DFT results

formula  symmetry  case  functional  remark  volume [Å³ per atom]  lab value
Mo4S3SeTe4  P3m1  (0001) in-plane biaxial strain of +1.6%  r2SCAN+rVV10  -  22.4  -
CdHg2Te3  P3m1  -  Stillinger-Weber (force field)  -  33.8  -
Hg3Zn3Se5Te  P3m1  -  HSE06 hybrid DFT  -  27.3  -
Ge5Si  P3m1  -  Tersoff (force field)  -  22.2  -
Ru4NiPdAl4  Amm2  -0.5% uniaxial deformation along [001]  r2SCAN meta-GGA  -  13.3  -
In4AlN5  R3m  -  HSE06 hybrid DFT  -  14.4  -
SnSi3  Cm  -  r2SCAN meta-GGA  -  23.4  -
SrCu3S2O2  Amm2  -  WC  doubtful: it relaxed to a cell whose proportions differ from the given one's by over 8%  16.9  -
Mg2HfZr3In6  I4mm  at 4.5 GPa  HSE06 hybrid DFT  -  20.9  -
SrCaAu2Zn  Imm2  -  r2SCAN meta-GGA  -  24.5  -
V2O5  P-1  at 6 GPa  HSE06 hybrid DFT  -  11.7  V2O5 (Pmmn) at ambient pressure: volume 12.65 Å³/atom (diffraction)
BiSeCl  P6_3mc  -  r2SCAN+D4  -  30.0  -
Sn3C3Pb2  R3m  -  HSE06 hybrid DFT  -  21.9  -
LaAuS2  Pnnm  -  HSE06 hybrid DFT  -  25.7  -
PdSb2  Pnnm  -1.2% uniaxial deformation along [010]  HSE06 hybrid DFT  -  23.4  unstrained PdSb2 (Pa-3): volume 22.51 Å³/atom (diffraction)
Ge2PtS2Te  P3m1  -  HSEsol+SOC  -  19.2  -
Mo3Cu2Al3  P3m1  -  PET-OMat-S (machine-learned potential)  -  15.6  -
Ta6CSb  R-3  -  HISS+SOC  -  16.8  -
ZnHg3S4  Amm2  -  r2SCAN meta-GGA  -  25.5  -
BeSnP2  I-42d  -  PET-OMAD-S (machine-learned potential)  -  19.5  -
chalcopyrite CuInTe2  -  -  DFT-LDA  -  28.4  volume 29.33 Å³/atom (diffraction)
Pd2CuSn  Fmmm  -  optB88-vdW  -  15.8  -
TaNbAl4  F-43m  -  PET-MAD-S 1.6 (machine-learned potential)  -  15.5  -
Ti3Ir2ZnGa2Al  Amm2  -  r2SCAN+SOC  -  15.0  -